IrTi (space group Cmcm) / SevenNet-l3i5 (machine-learned potential) / Hill-averaged shear modulus G$_{H}$: 39.65 GPa / Young's modulus E in the Hill approximation: 112.4 GPa / polycrystalline Poisson's ratio ν (Hill average): 0.418 / longitudinal wave speed c$_{L}$ in a polycrystal: 4.615 km/s / polycrystalline transverse sound velocity: 1.736 km/s / Debye temperature from elastic constants: 237.0 K
BaLi$_{2}$As$_{2}$ (space group I4/mmm) / vdW-DF-cx / Hill-averaged shear modulus G$_{H}$: 36.38 GPa / Young's modulus E in the Hill approximation: 84.12 GPa / polycrystalline Poisson's ratio ν (Hill average): 0.156 / longitudinal wave speed c$_{L}$ in a polycrystal: 4.439 km/s / polycrystalline transverse sound velocity: 2.834 km/s / Debye temperature from elastic constants: 330.6 K
PdNi$_{3}$Pt$_{4}$Mg (space group Fmm2) / MACE-MPA-0 (machine-learned potential) / Hill-averaged shear modulus G$_{H}$: 73.82 GPa / Young's modulus E in the Hill approximation: 195.0 GPa / highest zone-center phonon frequency of the computed cell: 324.8 1/cm / energy of mixing ΔE$_{mix}$ (reference states: MgPt$_{4}$Pd$_{4}$ and MgPt$_{4}$Ni$_{4}$, both in space group I4/mmm): 4.233 meV per atom / polycrystalline Poisson's ratio ν (Hill average): 0.321 / longitudinal wave speed c$_{L}$ in a polycrystal: 4.446 km/s
ordered Ta$_{0.75}$Nb$_{0.25}$Ru$_{3}$ (space group Im$\bar{3}$m) / PET-MAD-S 1.6 (machine-learned potential) / Hill-averaged shear modulus G$_{H}$: 84.90 GPa / Young's modulus E in the Hill approximation: 227.9 GPa / highest zone-center phonon frequency of the computed cell: 213.7 1/cm / energy of mixing ΔE$_{mix}$ (reference states: NbRu$_{3}$ and TaRu$_{3}$, both in space group Pm$\bar{3}$m): -1.520 meV per atom / polycrystalline Poisson's ratio ν (Hill average): 0.342 / longitudinal wave speed c$_{L}$ in a polycrystal: 5.184 km/s
AuSrP (space group Immm) / PET-OMat-S (machine-learned potential) / Hill-averaged shear modulus G$_{H}$: 32.42 GPa / Young's modulus E in the Hill approximation: 83.32 GPa / polycrystalline Poisson's ratio ν (Hill average): 0.285 / longitudinal wave speed c$_{L}$ in a polycrystal: 3.831 km/s / polycrystalline transverse sound velocity: 2.101 km/s / Debye temperature from elastic constants: 242.5 K
GaAl$_{2}$Zn$_{3}$Hf (space group C2/m) / SevenNet-0 (machine-learned potential) / Hill-averaged shear modulus G$_{H}$: 29.78 GPa / Young's modulus E in the Hill approximation: 79.24 GPa / highest zone-center phonon frequency of the computed cell: 292.2 1/cm / energy of mixing ΔE$_{mix}$ (reference states: HfZn$_{3}$Ga$_{3}$ and HfZn$_{3}$Al$_{3}$, both in space group R$\bar{3}$m): -4.815 meV per atom / polycrystalline Poisson's ratio ν (Hill average): 0.331 / longitudinal wave speed c$_{L}$ in a polycrystal: 4.272 km/s
pseudobrookite TiSc$_{2}$O$_{5}$ / SevenNet-0 (machine-learned potential) / Hill-averaged shear modulus G$_{H}$: 58.51 GPa / Young's modulus E in the Hill approximation: 156.1 GPa / polycrystalline Poisson's ratio ν (Hill average): 0.334 / longitudinal wave speed c$_{L}$ in a polycrystal: 8.166 km/s / polycrystalline transverse sound velocity: 4.074 km/s / Debye temperature from elastic constants: 581.4 K
Sr$_{2}$GeNAs (space group P2$_{1}$/m) / PBEsol / Hill-averaged shear modulus G$_{H}$: 25.76 GPa / Young's modulus E in the Hill approximation: 66.27 GPa / polycrystalline Poisson's ratio ν (Hill average): 0.286 / longitudinal wave speed c$_{L}$ in a polycrystal: 4.207 km/s / polycrystalline transverse sound velocity: 2.301 km/s / Debye temperature from elastic constants: 268.6 K
CdSbP (space group C2) / PET-OMAD-S (machine-learned potential) / Hill-averaged shear modulus G$_{H}$: 18.07 GPa / Young's modulus E in the Hill approximation: 46.95 GPa / polycrystalline Poisson's ratio ν (Hill average): 0.299 / longitudinal wave speed c$_{L}$ in a polycrystal: 3.329 km/s / polycrystalline transverse sound velocity: 1.783 km/s / Debye temperature from elastic constants: 200.6 K
Zn$_{5}$CdSe$_{4}$TeS (space group P3) / r2SCAN / Hill-averaged shear modulus G$_{H}$: 26.84 GPa / Young's modulus E in the Hill approximation: 70.33 GPa / highest zone-center phonon frequency of the computed cell: 292.8 1/cm / polycrystalline Poisson's ratio ν (Hill average): 0.310 / longitudinal wave speed c$_{L}$ in a polycrystal: 4.288 km/s / polycrystalline transverse sound velocity: 2.248 km/s
ordered NaCdAs$_{0.75}$P$_{0.25}$ (space group P$\bar{4}$3m) / PET-MAD-S 1.6 (machine-learned potential) / Hill-averaged shear modulus G$_{H}$: 27.43 GPa / Young's modulus E in the Hill approximation: 68.50 GPa / highest zone-center phonon frequency of the computed cell: 255.3 1/cm / energy of mixing ΔE$_{mix}$ (reference states: NaCdAs and NaCdP, both in space group F$\bar{4}$3m): 1.610 meV per atom / polycrystalline Poisson's ratio ν (Hill average): 0.249 / longitudinal wave speed c$_{L}$ in a polycrystal: 4.113 km/s
ordered Cs$_{0.5}$Rb$_{0.5}$LiMoO$_{4}$ (space group P3) / MACE-MPA-0 (machine-learned potential) / Hill-averaged shear modulus G$_{H}$: 14.20 GPa / Young's modulus E in the Hill approximation: 36.11 GPa / highest zone-center phonon frequency of the computed cell: 889.7 1/cm / energy of mixing ΔE$_{mix}$ (reference states: RbLiMoO$_{4}$ and CsLiMoO$_{4}$, both in space group P63): 1.008 meV per atom / polycrystalline Poisson's ratio ν (Hill average): 0.271 / longitudinal wave speed c$_{L}$ in a polycrystal: 3.696 km/s
Ti$_{4}$Ag$_{3}$Co (space group C222) / EAM (force field) / Hill-averaged shear modulus G$_{H}$: 33.80 GPa / Young's modulus E in the Hill approximation: 92.68 GPa / highest zone-center phonon frequency of the computed cell: 277.6 1/cm / polycrystalline Poisson's ratio ν (Hill average): 0.371 / longitudinal wave speed c$_{L}$ in a polycrystal: 4.837 km/s / polycrystalline transverse sound velocity: 2.190 km/s
PdRhY$_{2}$ (space group I4/mmm) / PET-MAD-S 1.6 (machine-learned potential) / Hill-averaged shear modulus G$_{H}$: 33.68 GPa / Young's modulus E in the Hill approximation: 89.80 GPa / C$_{11}$: 132.6 GPa / C$_{12}$: 75.69 GPa / C$_{13}$: 60.79 GPa / C$_{33}$: 147.6 GPa
Zn$_{4}$SbPN$_{6}$ (space group Cm) / PET-OMAD-S (machine-learned potential) / Hill-averaged shear modulus G$_{H}$: 76.93 GPa / Young's modulus E in the Hill approximation: 198.5 GPa / highest zone-center phonon frequency of the computed cell: 891.4 1/cm / energy of mixing ΔE$_{mix}$ (reference states: Zn$_{2}$PN$_{3}$ and Zn$_{2}$SbN$_{3}$, both in space group Cmc21): 18.73 meV per atom / polycrystalline Poisson's ratio ν (Hill average): 0.290 / longitudinal wave speed c$_{L}$ in a polycrystal: 6.623 km/s
GaAgMg$_{2}$Se$_{2}$S$_{2}$ (space group Fmm2) / SevenNet-l3i5 (machine-learned potential) / Hill-averaged shear modulus G$_{H}$: 16.79 GPa / Young's modulus E in the Hill approximation: 45.31 GPa / highest zone-center phonon frequency of the computed cell: 332.4 1/cm / energy of mixing ΔE$_{mix}$ (reference states: Mg$_{2}$AgGaS$_{4}$ and Mg$_{2}$AgGaSe$_{4}$, both in space group I$\bar{4}$2m): 4.287 meV per atom / polycrystalline Poisson's ratio ν (Hill average): 0.349 / longitudinal wave speed c$_{L}$ in a polycrystal: 4.359 km/s
Ga$_{2}$AlCu$_{4}$BS$_{8}$ (space group C2) / PET-OMAD-S (machine-learned potential) / Hill-averaged shear modulus G$_{H}$: 38.88 GPa / Young's modulus E in the Hill approximation: 102.0 GPa / highest zone-center phonon frequency of the computed cell: 582.5 1/cm / energy of mixing ΔE$_{mix}$ (reference states: Cu$_{2}$AlGaS$_{4}$ and Cu$_{2}$GaBS$_{4}$, both in space group I$\bar{4}$): 15.83 meV per atom / polycrystalline Poisson's ratio ν (Hill average): 0.312 / longitudinal wave speed c$_{L}$ in a polycrystal: 5.822 km/s
BiCeLi$_{3}$As (space group C2/m) / PET-OMat-S (machine-learned potential) / Hill-averaged shear modulus G$_{H}$: 31.96 GPa / Young's modulus E in the Hill approximation: 75.74 GPa / highest zone-center phonon frequency of the computed cell: 412.7 1/cm / energy of mixing ΔE$_{mix}$ (reference states: Li$_{3}$CeAs$_{2}$ and Li$_{3}$CeBi$_{2}$, both in space group P$\bar{3}$m1): 21.34 meV per atom / polycrystalline Poisson's ratio ν (Hill average): 0.185 / longitudinal wave speed c$_{L}$ in a polycrystal: 3.779 km/s
Mg2Sc2Ag3 (space group R-3m) / PET-OMat-S (machine-learned potential) / Hill-averaged shear modulus G$_{H}$: 19.86 GPa / Young's modulus E in the Hill approximation: 53.44 GPa / C$_{11}$: 100.4 GPa / C$_{12}$: 59.23 GPa / C$_{13}$: 34.74 GPa / C$_{33}$: 74.69 GPa
Tl$_{6}$SePo$_{2}$ (space group C2/m) / PET-MAD-S 1.6 (machine-learned potential) / Hill-averaged shear modulus G$_{H}$: 5.31 GPa / Young's modulus E in the Hill approximation: 14.05 GPa / polycrystalline Poisson's ratio ν (Hill average): 0.323 / longitudinal wave speed c$_{L}$ in a polycrystal: 1.583 km/s / polycrystalline transverse sound velocity: 0.809 km/s / Debye temperature from elastic constants: 79.43 K
Sr5N2S2 (space group C2/m) / PET-MAD-S 1.6 (machine-learned potential) / Hill-averaged shear modulus G$_{H}$: 28.72 GPa / Young's modulus E in the Hill approximation: 72.98 GPa / polycrystalline Poisson's ratio ν (Hill average): 0.271 / longitudinal wave speed c$_{L}$ in a polycrystal: 4.857 km/s / polycrystalline transverse sound velocity: 2.723 km/s / Debye temperature from elastic constants: 307.5 K
InAl2As3 (space group Cc) / PET-OMat-S (machine-learned potential) / Hill-averaged shear modulus G$_{H}$: 33.90 GPa / Young's modulus E in the Hill approximation: 85.69 GPa / polycrystalline Poisson's ratio ν (Hill average): 0.264 / Vickers hardness H$_{V}$ from an empirical formula: 5.118 GPa / longitudinal wave speed c$_{L}$ in a polycrystal: 4.959 km/s / polycrystalline transverse sound velocity: 2.808 km/s
CuPt$_{8}$ (space group I4/mmm) / EAM (force field) / Hill-averaged shear modulus G$_{H}$: 72.40 GPa / Young's modulus E in the Hill approximation: 200.0 GPa / C$_{11}$: 386.7 GPa / C$_{12}$: 205.5 GPa / C$_{13}$: 246.4 GPa / C$_{33}$: 350.3 GPa
Cu$_{5}$NiPt$_{2}$ (space group R3m) / PET-OMat-S (machine-learned potential) / Hill-averaged shear modulus G$_{H}$: 68.57 GPa / Young's modulus E in the Hill approximation: 181.5 GPa / C$_{11}$: 297.0 GPa / C$_{12}$: 122.6 GPa / C$_{13}$: 108.6 GPa / C$_{33}$: 272.2 GPa
GaSc$_{6}$N$_{7}$ (space group I4/mmm) / PET-OMat-S (machine-learned potential) / Hill-averaged shear modulus G$_{H}$: 142.4 GPa / Young's modulus E in the Hill approximation: 343.4 GPa / C$_{11}$: 395.4 GPa / C$_{12}$: 66.70 GPa / C$_{13}$: 118.1 GPa / C$_{33}$: 356.3 GPa
Gd2S3-type Sc$_{2}$O$_{3}$ (space group Pnma) / r2SCAN / Hill-averaged shear modulus G$_{H}$: 81.54 GPa / Young's modulus E in the Hill approximation: 212.7 GPa / polycrystalline Poisson's ratio ν (Hill average): 0.304 / longitudinal wave speed c$_{L}$ in a polycrystal: 8.086 km/s / polycrystalline transverse sound velocity: 4.287 km/s / Debye temperature from elastic constants: 655.1 K [expt.: Sc2O3 (Ia-3): shear modulus = 90.52 GPa (sonic resonance), Young's modulus = 225 GPa (ceramic), Poisson's ratio = 0.288 (polycrystal, 99.8% dense, ultrasonic pulse-echo), longitudinal speed of sound = 8.8 km/s (at room temperature, by ultrasonic pulse-echo, on a polycrystal), transverse speed of sound = 4.801 km/s (polycrystal, 99.8% dense, ultrasonic pulse-echo)]
Lu$_{2}$BaO$_{4}$ (space group Fd$\bar{3}$m) / PBEsol / Hill-averaged shear modulus G$_{H}$: 34.40 GPa / Young's modulus E in the Hill approximation: 94.13 GPa / C$_{11}$: 145.7 GPa / C$_{12}$: 105.8 GPa
ordered CsRb$_{0.5}$KLi$_{0.5}$Bi (space group R3m) / PBEsol / Hill-averaged shear modulus G$_{H}$: 5.90 GPa / Young's modulus E in the Hill approximation: 15.11 GPa / highest zone-center phonon frequency of the computed cell: 421.8 1/cm / energy of mixing ΔE$_{mix}$ (reference states: Rb$_{3}$K$_{2}$LiBi$_{2}$ and Cs$_{3}$K$_{2}$LiBi$_{2}$, both in space group R$\bar{3}$m): -0.714 meV per atom / polycrystalline Poisson's ratio ν (Hill average): 0.280 / longitudinal wave speed c$_{L}$ in a polycrystal: 2.136 km/s
Zn$_{4}$Au$_{3}$Ba$_{2}$Ge (space group P$\bar{4}$m2) / PET-OMAD-S (machine-learned potential) / Hill-averaged shear modulus G$_{H}$: 16.22 GPa / Young's modulus E in the Hill approximation: 44.81 GPa / C$_{11}$: 92.89 GPa / C$_{12}$: 32.93 GPa / C$_{13}$: 59.51 GPa / C$_{33}$: 85.21 GPa
Al$_{2}$Mo (space group Cmcm) / PET-MAD-S 1.6 (machine-learned potential) / Hill-averaged shear modulus G$_{H}$: 118.6 GPa / Young's modulus E in the Hill approximation: 280.0 GPa / polycrystalline Poisson's ratio ν (Hill average): 0.181 / longitudinal wave speed c$_{L}$ in a polycrystal: 7.423 km/s / polycrystalline transverse sound velocity: 4.634 km/s / Debye temperature from elastic constants: 616.0 K
ordered AlAs$_{0.75}$P$_{0.25}$ (space group Pm$\bar{3}$m) / PBEsol / Hill-averaged shear modulus G$_{H}$: 31.97 GPa / Young's modulus E in the Hill approximation: 86.09 GPa / energy of mixing ΔE$_{mix}$ (reference states: AlAs and AlP, both in space group Fm$\bar{3}$m): 14.14 meV per atom / polycrystalline Poisson's ratio ν (Hill average): 0.346 / longitudinal wave speed c$_{L}$ in a polycrystal: 5.626 km/s / polycrystalline transverse sound velocity: 2.729 km/s
Pt$_{3}$MgO$_{8}$ (space group R$\bar{3}$m) / LDA / Hill-averaged shear modulus G$_{H}$: 42.33 GPa / Young's modulus E in the Hill approximation: 108.0 GPa / C$_{11}$: 311.4 GPa / C$_{12}$: 92.95 GPa / C$_{13}$: 31.03 GPa / C$_{33}$: 53.64 GPa